Cd3Sn [Pm-3m, no. 221]
functional: PBEsol
density: 8.342 g/cm³
mean distance to the closest neighbouring atom: 3.178 Å
lattice constant a: 4.494 Å
mean distance d_avg of the 12 nearest atoms from the Cd site: 3.178 Å

BiNbTiV [I4/mmm, no. 139]
functional: WC
theoretical E_gap: 0.0 eV

ZrWAg [P4/nmm]
functional: HSE06
lowest ω_opt(Γ) (< 0 if imaginary): 88.62 cm-1

Cd3Hg2S5 [R3m, no. 160], -3% uniaxial strain along [0001]
functional: SevenNet-l3i5+D3(BJ) (machine-learned potential)
remark: without LO-TO splitting
ω_max(Γ): 287 cm-1

Li4OBrI [I4mm]
functional: r2SCAN
remark: doubtful
me*: 0.46 m0

rutile (O2Ti)
functional: HSE06
mean atomic volume: 10 Å³/atom
measured: volume 10.39 Å³/atom (300 K, diffraction)

SSe3Sn5Te [I4mm, no. 107]
functional: HSE06
theoretical minimum direct energy gap: 0.319 eV

HgSb2 [I4122, no. 98]
functional: HSE06
mean atomic volume: 32 Å³/atom